{"compound": "WTi3Si2Ge2", "space_group": "Pm", "system": "Zn substituting for Si (next to 6 Si, 5 Ti and 1 W), 1 in 8", "method": "DFT-r2SCAN", "cell parameter a [angstrom]": 4.922, "unit-cell edge length b [angstrom]": 3.020, "unit-cell edge length c [angstrom]": 8.268, "average nearest-neighbor distance at the 12-coordinate dopant site [angstrom]": 2.771, "lattice volume change on a per-atom basis [%]": 0.263}
{"compound": "Cu2FeSnS4 (copper iron tin sulfide)", "space_group": "Fmm2, orthorhombic", "system": "aluminum replacing tin, 1 of 4 replaced", "method": "DFT-PBEsol", "cell parameter a [angstrom]": 7.553, "unit-cell edge length b [angstrom]": 7.527, "unit-cell edge length c [angstrom]": 10.51, "average nearest-neighbor distance at the 4-coordinate dopant site [angstrom]": 2.285, "lattice volume change on a per-atom basis [%]": -1.651}
{"compound": "C1 Ge3 Si4", "space_group": "P-43m, cubic", "system": "arsenic replacing germanium, 1 of 24 replaced", "method": "DFT (LDA)", "cell parameter a [angstrom]": 5.195, "average nearest-neighbor distance at the 4-coordinate dopant site [angstrom]": 2.386, "lattice volume change on a per-atom basis [%]": 0.051}
{"compound": "S1 Se1 W1", "space_group": "C2/m, monoclinic", "system": "antimony replacing selenium (site 1 of 2), 1 of 8 replaced", "method": "r2SCAN+D3(BJ)", "cell parameter a [angstrom]": 26.41, "unit-cell edge length b [angstrom]": 3.236, "unit-cell edge length c [angstrom]": 5.600, "average nearest-neighbor distance at the 3-coordinate dopant site [angstrom]": 2.763, "lattice volume change on a per-atom basis [%]": 1.456}
{"compound": "β-InSe", "method": "PBE+D3(BJ)", "cell parameter a [angstrom]": 4.030, "unit-cell edge length c [angstrom]": 16.88, "experimental value": "a = 4.005, c = 16.64 Å"}
{"compound": "Cd1 Mg1 S1 Te1", "space_group": "P3m1, trigonal", "method": "DFT-PBEsol", "cell parameter a [angstrom]": 4.324, "unit-cell edge length c [angstrom]": 7.049, "ρ [g/cm³]": 4.311, "average nearest-neighbor distance [angstrom]": 2.548, "separation of the closest pair of atoms [angstrom]": 2.434}
{"compound": "W3MoS8 (tungsten molybdenum sulfide)", "space_group": "P-6m2, hexagonal", "system": "arsenic replacing sulfur (site 1 of 4), 1 of 24 replaced", "method": "rVV10", "cell parameter a [angstrom]": 3.224, "unit-cell edge length c [angstrom]": 24.86, "average nearest-neighbor distance at the 3-coordinate dopant site [angstrom]": 2.575, "lattice volume change on a per-atom basis [%]": 0.338}
{"compound": "2H-WSe2", "space_group": "P63/mmc", "system": "Cl substituting for Se, 1 in 16", "method": "rev-vdW-DF2", "cell parameter a [angstrom]": 3.285, "unit-cell edge length c [angstrom]": 13.15, "average nearest-neighbor distance at the 3-coordinate dopant site [angstrom]": 2.514, "lattice volume change on a per-atom basis [%]": -0.572}
{"compound": "PtTe2", "space_group": "C2/m", "method": "PBE+D3(BJ)", "cell parameter a [angstrom]": 7.016, "unit-cell edge length b [angstrom]": 4.051, "unit-cell edge length c [angstrom]": 5.087, "ρ [g/cm³]": 10.34, "average nearest-neighbor distance [angstrom]": 2.705, "average distance from Pt to its 6 nearest neighbors [angstrom]": 2.705, "experimental value": "PtTe2 (moncheite, P-3m1): density = 10.16 g/cm³"}
{"compound": "intermetallic ThPdSn", "space_group": "F-43m, cubic", "method": "DFT-r2SCAN", "cell parameter a [angstrom]": 6.779}
{"compound": "As1 Br2 Rb1 Sn2", "space_group": "P-6m2, hexagonal", "system": "sulfur replacing bromine, 1 of 8 replaced", "method": "DFT-r2SCAN", "cell parameter a [angstrom]": 4.221, "unit-cell edge length c [angstrom]": 12.47, "average nearest-neighbor distance at the 6-coordinate dopant site [angstrom]": 3.241, "lattice volume change on a per-atom basis [%]": -1.036}
{"compound": "Ge2 Hf1 O8 Zr1", "space_group": "I-4, tetragonal", "method": "DFT-PBEsol", "cell parameter a [angstrom]": 4.856, "unit-cell edge length c [angstrom]": 10.49}
{"compound": "Mo1 S2 Te2 W1", "space_group": "P-6m2, hexagonal", "system": "aluminum replacing molybdenum, 1 of 4 replaced", "method": "PBE+D3(BJ)", "cell parameter a [angstrom]": 3.332, "unit-cell edge length c [angstrom]": 12.70, "average nearest-neighbor distance at the 6-coordinate dopant site [angstrom]": 2.440, "lattice volume change on a per-atom basis [%]": 0.120}
{"compound": "Ti4C3 (titanium carbide)", "space_group": "C2/m, monoclinic", "system": "(10-10) biaxial strain, ε_∥ = +3%", "method": "DFT-PBEsol", "cell parameter a [angstrom]": 5.827, "unit-cell edge length b [angstrom]": 3.623, "unit-cell edge length c [angstrom]": 8.509}
{"compound": "SbTe", "space_group": "P-3m1", "system": "As substituting for Sb (site 1 of 3), 16.7% As", "method": "PBE+D3(BJ)", "cell parameter a [angstrom]": 4.250, "unit-cell edge length c [angstrom]": 23.08, "average nearest-neighbor distance at the 6-coordinate dopant site [angstrom]": 2.938, "lattice volume change on a per-atom basis [%]": -3.163}
{"compound": "Mg3Zn4S3Se4", "space_group": "Imm2", "system": "P substituting for Se (site 4 of 4), 25% P", "method": "DFT-PBEsol", "cell parameter a [angstrom]": 3.917, "unit-cell edge length b [angstrom]": 3.922, "unit-cell edge length c [angstrom]": 40.12, "average nearest-neighbor distance at the 4-coordinate dopant site [angstrom]": 2.357, "lattice volume change on a per-atom basis [%]": -1.996}
{"compound": "MoCoSi (molybdenum cobalt silicide)", "space_group": "F-43m, cubic", "system": "niobium replacing molybdenum, 1 of 8 replaced", "method": "DFT-PBEsol", "cell parameter a [angstrom]": 5.497, "average nearest-neighbor distance at the 4-coordinate dopant site [angstrom]": 2.389, "lattice volume change on a per-atom basis [%]": 0.549}
{"compound": "Mo2 S1 Se3", "space_group": "P3m1, trigonal", "method": "PBE+D3(BJ)", "cell parameter a [angstrom]": 3.242, "unit-cell edge length c [angstrom]": 12.54}
{"compound": "maslovite (PtBiTe)", "method": "DFT-PBE", "cell parameter a [angstrom]": 6.756, "ρ [g/cm³]": 11.45, "average nearest-neighbor distance [angstrom]": 2.784, "separation of the closest pair of atoms [angstrom]": 2.765, "experimental value": "PtBiTe (maslovite, Pa-3): density = 11.81 g/cm³ (calculated from X-ray cell)"}
{"compound": "BaCaTi2O6 (barium calcium titanium oxide)", "space_group": "Cm, monoclinic", "method": "DFT (LDA)", "cell parameter a [angstrom]": 5.544, "unit-cell edge length b [angstrom]": 5.505, "unit-cell edge length c [angstrom]": 7.723, "ρ [g/cm³]": 5.201, "average nearest-neighbor distance [angstrom]": 2.018, "average distance from Ca to its 12 nearest neighbors [angstrom]": 2.716}
{"compound": "C40 CrSi2", "space_group": "P6222, hexagonal", "method": "DFT-PBE", "cell parameter a [angstrom]": 4.405, "unit-cell edge length c [angstrom]": 6.361, "ρ [g/cm³]": 5.041, "average nearest-neighbor distance [angstrom]": 2.471, "separation of the closest pair of atoms [angstrom]": 2.470, "experimental value": "a = 4.422 Å, density = 4.93 g/cm³ (298 K, experimental, not X-ray)"}
{"compound": "alpha-CdSO4", "space_group": "Pmn21", "method": "DFT-PBE", "cell parameter a [angstrom]": 6.571, "unit-cell edge length b [angstrom]": 4.870, "unit-cell edge length c [angstrom]": 4.898, "ρ [g/cm³]": 4.418, "average nearest-neighbor distance [angstrom]": 1.624, "separation of the closest pair of atoms [angstrom]": 1.483, "experimental value": "a = 6.558, b = 4.698, c = 4.719 Å (diffraction, on the paper's own axes), density = 4.7 g/cm³ (288 K)"}
{"compound": "C2 Si1 Ti1", "space_group": "Cm, monoclinic", "method": "DFT-r2SCAN", "cell parameter a [angstrom]": 5.530, "unit-cell edge length b [angstrom]": 3.193, "unit-cell edge length c [angstrom]": 21.27}
{"compound": "C1b MnCoSb", "system": "nickel replacing cobalt, 1 of 8 replaced", "method": "DFT-PBE", "cell parameter a [angstrom]": 5.827, "average nearest-neighbor distance at the 8-coordinate dopant site [angstrom]": 2.539, "lattice volume change on a per-atom basis [%]": 0.422}
{"compound": "fcc Ru", "method": "DFT-PBE", "cell parameter a [angstrom]": 3.810}
{"compound": "SiO2", "space_group": "P6322", "method": "DFT-PBE", "cell parameter a [angstrom]": 5.101, "unit-cell edge length c [angstrom]": 8.629, "ρ [g/cm³]": 2.053, "average nearest-neighbor distance [angstrom]": 1.620, "average distance from Si to its 4 nearest neighbors [angstrom]": 1.622, "experimental value": "a = 5.01 Å (β-tridymite (intermediate)); SiO2 (phase not stated): density = 2.66 g/cm³ (298 K)"}
{"compound": "Au2ZnSnTe4", "space_group": "I-42m", "system": "In substituting for Sn, 1 in 4", "method": "DFT-PBEsol", "cell parameter a [angstrom]": 6.259, "unit-cell edge length c [angstrom]": 12.56, "average nearest-neighbor distance at the 4-coordinate dopant site [angstrom]": 2.814, "lattice volume change on a per-atom basis [%]": -0.436}
{"compound": "intermetallic HfNi", "system": "thin film exposing the (001) face, approximately 10 Å thick", "method": "DFT-PBE", "cell parameter a [angstrom]": 3.259, "unit-cell edge length b [angstrom]": 9.820, "average nearest-neighbor distance [angstrom]": 2.592, "distance between the outermost atomic planes [angstrom]": 8.055}
{"compound": "HfTi6N7", "space_group": "I4/mmm", "method": "DFT-r2SCAN", "cell parameter a [angstrom]": 3.035, "unit-cell edge length c [angstrom]": 30.04}
{"compound": "InGa3Al2N6 (indium gallium aluminum nitride)", "space_group": "P3m1, trigonal", "system": "carbon replacing nitrogen (site 4 of 6), 5.56% C doping", "method": "DFT-PBE", "cell parameter a [angstrom]": 3.238, "unit-cell edge length c [angstrom]": 16.01, "average nearest-neighbor distance at the 4-coordinate dopant site [angstrom]": 2.069, "lattice volume change on a per-atom basis [%]": 0.474}
{"compound": "Ta", "space_group": "Im-3m", "method": "DFT-PBE", "cell parameter a [angstrom]": 3.321, "ρ [g/cm³]": 16.40, "average nearest-neighbor distance [angstrom]": 2.876, "separation of the closest pair of atoms [angstrom]": 2.876, "experimental value": "a = 3.303 Å (bcc, bulk), density = 16.65 g/cm³ (bcc)"}
{"compound": "rhombohedral GeSe", "space_group": "R3m", "method": "DFT-PBEsol", "cell parameter a [angstrom]": 3.917, "unit-cell edge length c [angstrom]": 9.846, "experimental value": "c = 10.01 Å (powder XRD)"}